First-principles data

At the BEEF-vdW level, Nb2Pt2S6TeSe [Cm, #8] shows a volume of 21.6 Å3/atom.

According to r2SCAN+D3(BJ)-ATM, trigonal lithium hexafluorozirconate has a volume of 10.8 Å3/atom. In experiments on it, the volume is 11.12 Å³/atom (diffraction).

According to SevenNet-0 (machine-learned potential), YBi2ScO6 [P1, #1] has a volume of 15.5 Å3/atom.

At the SevenNet-0 (machine-learned potential) level, Ca2PdPtO6 [P312, #149] shows a volume of 14.1 Å3/atom.